r2SCAN run on rhombohedral S1 Sr2 Te1 [R3̄m], at the lattice parameters of Ba₂STe finished: average distance from each atom to its closest neighbor = 3.323 Å, average of the 6 shortest interatomic distances from the Sr site = 3.371 Å
r2SCAN run on rhombohedral F6 La1 Rh1 [R3̄] (remark: doubtful: it relaxed to a cell whose proportions differ from the given one's by over 8%) finished: mean atomic volume = 15.5 Å³ per atom
r2SCAN run on orthorhombic Al4 As1 P2 Sb1 [Amm2] finished: distance from arsenic to the furthest atom in its first coordination sphere = 2.488 Å
MACE-MPA-0 (machine-learned potential) run on Mo3Ir [Pm-3n], at 5 GPa (remark: without LO-TO splitting) finished: highest-frequency Γ mode without LO–TO splitting = 187 1/cm
N12 run on rock-salt PbSe [Fm3̄m], -1.2% uniaxial deformation along [111] (remark: without LO-TO splitting) finished: highest-frequency Γ mode without LO–TO splitting = 27 1/cm; vs lab value: unstrained PbSe (Fm-3m): zone-centre TO phonon 5.4 meV (far-infrared reflection)
PBEsol+SOC run on monoclinic Al1 As4 Ga1 In1 V1 [Pm], +2.4% uniaxial deformation along [100] finished: total magnetic moment per atom = 0.25 Bohr magnetons per atom
HSE06 run on orthorhombic Al1 In1 N2 [Pmc2₁], (010)-plane biaxial strain: -2.4% finished: calculated E_gap = 2.59 eV; vs lab value: Al0.5In0.5N (alloy, wurtzite, P63mc): optical gap 2.56 eV (film, sputtered on sapphire, degenerate n-type 10^20-10^21 cm-3, Burstein-Moss shifted)
HSE12 run on rock-salt CdSe, (001)-plane biaxial strain: -1% finished: mean atomic volume = 22.6 Å³ per atom; vs lab value: unstrained CdSe (P63mc): volume 28.05 Å³/atom (diffraction)
vdW-DF-cx run on rhombohedral Al3 B1 P4 [R3m] finished: mean atomic volume = 18.7 Å³ per atom
PET-MAD-S 1.6 (machine-learned potential) run on Ti3W3Al2C4 [P-3m1] finished: mean atomic volume = 12.6 Å³ per atom
LDA run on monoclinic Mo1 Sn1 Te4 [Cm] finished: Debye characteristic temperature from elastic data = 166.8 K
PBEsol+DMFT run on monoclinic As4 Se3 Te1 Ti4 [C2] finished: long-time d-shell moment in the paramagnet (maximum over sites) = 0.060 Bohr magnetons, largest instantaneous d-shell magnetic moment = 1.580 Bohr magnetons, quasiparticle mass enhancement 1/Z = 1.086
HISS run on K4Au4Se2TeS [Imm2] finished: calculated direct gap Eg,dir = 3.323 eV, hole effective mass mh* harmonically averaged over directions = 0.772 m₀
SOGGA run on cubic Ag1 Mg1 Ni1 Sc1 [F4̄3m], at the lattice parameters of MgScPdNi finished: frequency of the lowest Γ-point optical mode (negative values denote imaginary frequencies) = 117.6 1/cm
LDA run on PbSi3Ge4 [Pm] finished: density of states N(E) averaged over approximately EF ± 0.2 eV = 0.040 states/eV per atom
LDA run on alpha-NaN₃ finished: mean atomic volume = 12.8 Å³ per atom
SOGGA11 run on B4 MgSe, +2.4% biaxial strain in (101̄0), no Poisson relaxation finished: calculated direct gap Eg,dir = 2.955 eV; vs lab value: unstrained MgSe (zinc blende, F-43m): band gap 4.05 eV (300 K)
MACE-MPA-0 (machine-learned potential) run on orthorhombic Bi1 Cu1 Rb2 [Cmcm] finished: formation enthalpy = -0.20 eV/atom
r2SCAN run on monoclinic Cu2 In1 O4 Sc1 [P2/m] (remark: without LO-TO splitting) finished: highest-frequency Γ mode without LO–TO splitting = 681 1/cm
HSE06 run on tetragonal Ca1 N2 Sn1 [I4̄2d] finished: calculated E_gap = 2.40 eV; vs lab value: Ca1 N2 Sn1 (R-3m): band gap 2.3 eV (UV-vis diffuse reflectance)
PET-OMat-S (machine-learned potential) run on tetragonal Ni1 Pd2 Ta1 [P4/mmm], (001)-plane biaxial strain: -3.6% finished: strain energy Es = 29.47 meV atom⁻¹, mean biaxial stress (tension positive) = -9.684 GPa
r2SCAN run on monoclinic B1 Ba1 Bi1 S4 [C2/m] finished: mean atomic volume = 25.6 Å³ per atom; vs lab value: volume 24.76 Å³/atom (293 K, diffraction)
r2SCAN run on CrS2 [Pa-3] (remark: without LO-TO splitting) finished: highest-frequency Γ mode without LO–TO splitting = 336 1/cm
HSE06+D3 run on Al2Te5 [Cmc21], +1% biaxial strain in the (001) plane finished: calculated E_gap = 1.59 eV